DFT-LDA predicts that cubic CdTe has a heat of formation of -0.36 eV atom⁻¹. In the lab, it shows a formation enthalpy of -0.479 eV/atom (zincblende).
LAK predicts that half-Heusler TiNiSb has a heat of formation of -0.43 eV atom⁻¹.
revPBE gives tetragonal LiLuF4 a heat of formation of -3.57 eV atom⁻¹.
rVV10 predicts that ErVO4 in I41/amd has a heat of formation of -3.23 eV atom⁻¹.
r2SCAN0 gives CdI2-type MgI2 in P-3m1 a heat of formation of -1.32 eV atom⁻¹. In experiments on it, the formation enthalpy is -366.94 kJ/mol (298 K).
HSE predicts that alpha-alane (AlH3) has a heat of formation of -0.04 eV atom⁻¹. Experiment gives it a formation enthalpy of -11 kJ/mol.
B3LYP gives AgIO3 in No. 29 a heat of formation of -0.23 eV atom⁻¹. In experiments on it, the formation enthalpy is -42.02 kcal/mol (298 K).
SCAN predicts that zinc-blende InP in F-43m has a heat of formation of -0.33 eV atom⁻¹. Experimentally, it has a formation enthalpy of -88.7 kJ/mol (298 K).
optB86b-vdW gives Heusler Ni2NbGa in No. 225 a heat of formation of -0.35 eV atom⁻¹.
vdW-DF-cx gives HgF in I4/mmm a heat of formation of -1.20 eV atom⁻¹. Experiment gives HgF (I4/mmm) a formation enthalpy of -1.257 eV/atom.
PBE+U gives delafossite CuFeO2 a heat of formation of -1.25 eV atom⁻¹. In experiments on CuFeO2 (R-3m), the formation enthalpy is -512.9 kJ/mol (298 K, Kubaschewski's thermochemical tables).
BEEF-vdW gives HfAg in No. 129 a heat of formation of -0.08 eV atom⁻¹.
BEEF-vdW predicts that Bi2ZnB2O7 in No. 32 has a heat of formation of -1.80 eV atom⁻¹.
LAK gives anti-La2O3-type Mg3Sb2 a heat of formation of -0.33 eV atom⁻¹. As measured, it has a formation enthalpy of -68 kcal/mol.
rVV10 predicts that LaB6 in No. 221 has a heat of formation of -0.56 eV atom⁻¹. As measured, it has a formation enthalpy of -400.4 kJ/mol (298 K, solution calorimetry in Pt).
HSE predicts that perite (PbBiO2Cl) has a heat of formation of -1.25 eV atom⁻¹.
AM05 predicts that OsAl2 in No. 139 has a heat of formation of -0.52 eV atom⁻¹.
BLYP predicts that Zr5Pb3 in No. 193 has a heat of formation of -0.16 eV atom⁻¹. Experiment gives it a formation enthalpy of -0.524 eV per atom (give or take 0.032, by direct synthesis calorimetry).
PBE+D3 predicts that lorándite TlAsS2 (remark: D3 may have made this false) has a heat of formation of -0.28 eV atom⁻¹.
r2SCAN+D4 gives orthorhombic LiGaS2 a heat of formation of -1.20 eV atom⁻¹.
LAK predicts that Ba2B6O9(OH)4 in No. 4 has a heat of formation of -2.42 eV atom⁻¹.
LAK predicts that NaCl-type ThC has a heat of formation of -0.37 eV atom⁻¹. In the lab, ThC (Fm-3m) shows a formation enthalpy of -123.8 kJ/mol (298 K, standard enthalpy of formation).
HSE06+D3 predicts that SeO2 in No. 135 has a heat of formation of -0.66 eV atom⁻¹. In the lab, it shows a formation enthalpy of -225.35 kJ/mol (298 K).
r²SCAN gives B2 HfCo in No. 221 a heat of formation of -0.43 eV atom⁻¹. When it is measured, the formation enthalpy is -95 kJ/mol (experimental value quoted from Guo and Kleppa).
revPBE+D3 predicts that rhombohedral Sb2Te3 has a heat of formation of -0.12 eV atom⁻¹. As measured, Sb2Te3 (R-3m) has a formation enthalpy of -56.5 kJ/mol (rhombohedral, 298 K).
r2SCAN+rVV10 predicts that Tl2CdSnSe4 in No. 121 has a heat of formation of -0.56 eV atom⁻¹.
GGA-PBE predicts that galena (PbS) in Fm-3m has a heat of formation of -0.55 eV atom⁻¹. As measured, it has a formation enthalpy of -98.3 kJ/mol (galena, 298.15 K).
RPBE predicts that Li2Mo2O5(SeO3)2 in No. 31 has a heat of formation of -1.49 eV atom⁻¹.
rVV10 gives antifluorite K2S a heat of formation of -1.18 eV atom⁻¹. Experiment gives it a formation enthalpy of -380.7 kJ/mol (298 K).
r2SCAN, corrected for spin-orbit coupling predicts that KLuW2O8 in C2/c has a heat of formation of -2.75 eV atom⁻¹.
BEEF-vdW, with its ensemble's spread predicts that Be2C in No. 225 has a heat of formation of -0.21 eV atom⁻¹. In the lab, Be2C (Fm-3m) shows a formation enthalpy of -28 kcal/mol (cubic).
HSE predicts that rocksalt EuSe in No. 225 has a heat of formation of -2.24 eV atom⁻¹. Experimentally, it has a formation enthalpy of -450.4 kJ/mol (298 K).